DFT results

compound; space group; system; method; remark; result; observed
ordered Ge₀.₇₅Si₀.₂₅; R-3m, no. 166; neutral Li at an interstitial site, 32-site supercell, μ_Ge at the Ge-rich limit; LAK; doubtful: it includes the strain energy of another functional's geometry; defect formation energy 0.93 eV; -
cristobalite-type GeO₂; P4₁2₁2, no. 92; (0 0 1) surface plane, slab thickness = 7.2 Å; PBE+D3; -; ionization potential (IP) 7.92 eV; -
ordered Ga₀.₅Al₀.₅P; P3m1, no. 156; (11-20) surface plane, slab thickness = 3.8 Å; PBE; -; surface energy 0.61 J m⁻²; -
cubic HgTe; F-43m, no. 216; -; PBE+D3; -; V/N 35.0 Å^3/atom; volume 34.01 Å³/atom (diffraction)
TiO₂-II; -; (0 0 1) surface plane, slab thickness = 9.8 Å; revPBE; -; ionization potential (IP) 6.85 eV; TiO2 (P42/mnm): ionisation energy 7.57 eV (single crystal, (001) face, UPS work function plus XPS valence-band edge)
L12 TiZn₃; -; (1 1 1) surface plane, slab thickness = 8.9 Å; PBEsol; -; surface energy 1.61 J m⁻²; -
VOBr; -; sheet; PBE+rVV10L+U; doubtful: the run may have ended in a false, metastable or unconverged electronic or spin state; E_vac − E_F 5.49 eV; -
ordered Ge₀.₂₅Si₀.₇₅; P3m1, no. 156; (11-20) surface plane, slab thickness 5.8 Å, H-passivated; LDA; -; calculated smallest direct gap 2.451 eV; -
MnP; Pnma, no. 62; (1 0 0) surface plane, slab thickness = 5.1 Å; PBE; -; E_vac − E_F 4.66 eV; -
Al₆WO₁₂; R-3, no. 148; -; PBE; -; V/N 9.3 Å^3/atom; -
KZnAs; P63/mmc; neutral As-on-Zn antisite, 24-atom cell; PBEsol; -; "average outward movement of the atoms coordinating the defect site 0.140 angstrom; greatest distance moved by any host atom 0.140 angstrom"; -
K4ZnP2; R-3m; -; MACE-MPA-0 (machine-learned potential); -; E_f -0.41 eV per atom; -
AlIn2Ga2P3As2; Cm; -; r²SCAN; doubtful: it includes the strain energy of another functional's geometry; E_f -0.46 eV per atom; -
LaBi₃Se₄; Pm-3m, no. 221; -; PBE; -; V/N 29.8 Å^3/atom; -
L10 PdNi; -; (1 1 0) surface plane, slab thickness = 5.6 Å; r²SCAN; -; "N(E) within ~0.2 eV of E_F 1.158 states/eV per atom; electron spin polarization in an energy window around E_F -81.12 %; largest on-site spin moment 1.045 μB"; -
Pd₂Ni₃; C2/m, no. 12; (1 0 0) surface plane, slab thickness = 11.2 Å; PBE; -; surface energy 1.82 J m⁻²; -
MgFeClI₃; -; 2D sheet; LAK; doubtful; electron affinity (EA) 4.75 eV; -
HfZr₂N₃; I4/mmm, no. 139; (0 0 1) surface plane, slab thickness = 6.9 Å; PBE; -; E_vac − E_F 2.12 eV; -
HfGeO₄; Cmmm, no. 65; (1 0 0) surface plane, slab thickness = 6.6 Å; HSE06@PBE; -; calculated smallest direct gap 3.177 eV; -
ordered In₀.₅Ga₀.₅N; P3m1, no. 156; neutral In vacancy defect, supercell size: 36 atoms; PBE; -; "total magnetization of the cell 2.991 μB; largest on-site spin moment 0.255 μB"; -
GaSb-I; -; (1 1 0) surface plane, slab thickness = 8.6 Å; PBE; -; electron affinity (EA) 3.77 eV; electron affinity 4.06 eV (single crystal, (110) face, photoelectric threshold minus gap)
C54 TiSi2; Fddd; (001) surface, 4.3 Å film; PBEsol; -; calculated band-gap energy 0.00 eV; bulk TiSi2 (face-centred orthorhombic, Fddd): band gap 0 eV (a metal, no gap)
PdAu3; Fm-3m; -; PBE; -; E_f -0.05 eV per atom; PdAu3 (alloy, Fm-3m): formation enthalpy -32 kJ/mol (298 K, direct reaction calorimetry)
Pd₂Si; P31m, no. 157; neutral antisite Pd on the Si sublattice (site 2 of 2), supercell size: 27 atoms; PBE; -; N(E) within ~0.4 eV of E_F 0.401 states/eV per atom; -